DFT results

* Sc2Fe3Si (space group P6_3/mmc, No. 194), double counting: fixed, kelvin: 600: r²SCAN+DMFT at 600 K with a fixed double counting magnetic-ion contribution to the states at the poorer edge of the DMFT gap (0 if there is no gap or a wide band sets it) 0.00 %
* Zr3TiN4 (space group Cmmm), (201) surface: DFT-r2SCAN surface energy σ 1.5 J/m2
* CrMnB3(010) surface (space group Cmcm, No. 63): DFT-r2SCAN (remark: on (010), next to Mn) DFT-r2SCAN energy of side-by-side H2O dissociation products -0.73 eV
* Sc4C (space group P-3m1): r²SCAN+rVV10 (remark: the magnetic order is undecided) total magnetic moment per atom 0.3 Bohr magnetons per atom
* NbSb3O7 (space group C222_1, No. 20): DFT-r2SCAN total magnetic moment per atom 0.0 Bohr magnetons per atom
* beta-CdP2: DFT-HSE06 computed direct gap Eg^dir 2.31 eV, bandgap calculated with spin–orbit coupling (SOC) 2.13 eV, density 4.12 g/cm3, decomposition energy (negative if stable) -58 meV per atom; vs experiment: band gap 2.02 eV (single crystal, 293 K); CdP2 (α, Pna21): density 4.19 g/cm³ (single crystal, directly measured density)
* TiMo3Sb4O4F36 (space group P1, No. 1): r²SCAN+rVV10 computed band gap 2.5 eV
* Ba24Sr11MgO36(011) surface (space group Pm, No. 6): DFT-r2SCAN surface energy σ 0.4 J/m2
* CoB (space group Pnma, No. 62), dilute-limit Pd incorporation: DFT-r2SCAN ΔH_sol(Pd on Co site) 0.75 eV, heat of solution of palladium on the cobalt sublattice at the solubility limit 1.16 eV, misfit volume of substitutional palladium on the cobalt sublattice 5.6 Å^3, Pd_Co–vacancy binding energy 0.15 eV
* AuIn16Ge16Te47 (space group Cm, No. 8): r²SCAN+rVV10 compression modulus 26 GPa
* BaLu2ZnO5 (space group Pnma, No. 62): DFT-HSE06 computed direct gap Eg^dir 4.65 eV
* Re3Se7Br7 (space group P31c, No. 159): r²SCAN+rVV10 compression modulus 15 GPa
* SrSnO2 (space group P2_1/m, No. 11): rev-vdW-DF2 density 5.29 g/cm3, decomposition energy (negative if stable) 79 meV per atom
* Ba4Cu2Sc2O9 (space group Pmmm, No. 47), neutral O-site vacancy, O-rich: DFT-r2SCAN energy of formation 0.7 eV
* body-centered cubic Ta, dilute-limit Nb incorporation: DFT-r2SCAN ΔH_sol(Nb on Ta site) -0.01 eV, heat of solution of niobium on the tantalum sublattice at the solubility limit 0.01 eV, misfit volume of substitutional niobium on the tantalum sublattice 0.0 Å^3
* Hf5NbN6(10-1) surface (space group C2/m, No. 12): DFT-r2SCAN work function φ 2.2 eV